CdPtSn2O6 (Cmmm), -1.5% uniaxial strain parallel to [001]
functional: PBEsol
lowest optical phonon frequency at Γ (imaginary shown as negative): 59.05 cm^-1

Ca2TeCl2 (P-3m1)
functional: LDA
lowest optical phonon frequency at Γ (imaginary shown as negative): 116.5 cm^-1

Cs2NaZnF6 (Fm-3m)
functional: vdW-DF-C09
lowest optical phonon frequency at Γ (imaginary shown as negative): 79.91 cm^-1

wurtzite cadmium selenide, biaxially strained by +0.8% in the (11-20) plane
functional: PBEsol
lowest optical phonon frequency at Γ (imaginary shown as negative): 31.76 cm^-1
lattice thermal conductivity at 300 K, averaged over x, y and z: 7.963 W/m-K
κL (⊥ c, 300 K): 7.697 W/m-K
c-axis κ_lat at 300 K: 8.494 W/m-K
directionally averaged lattice thermal conductivity at 300 K without isotope scattering: 8.171 W/m-K
expt.: unstrained CdSe (P63mc): thermal conductivity 7.2 W/(m K) (polycrystal, 295 K, less the electrons' part, laser flash); unstrained CdSe (hexagonal, P63mc): thermal conductivity 6.9 W/(m K) (single crystal, along c); unstrained CdSe (hexagonal, point group 6mm, P63mc): thermal conductivity 6.2 W/(m K) (single crystal, in the basal plane, 293 K)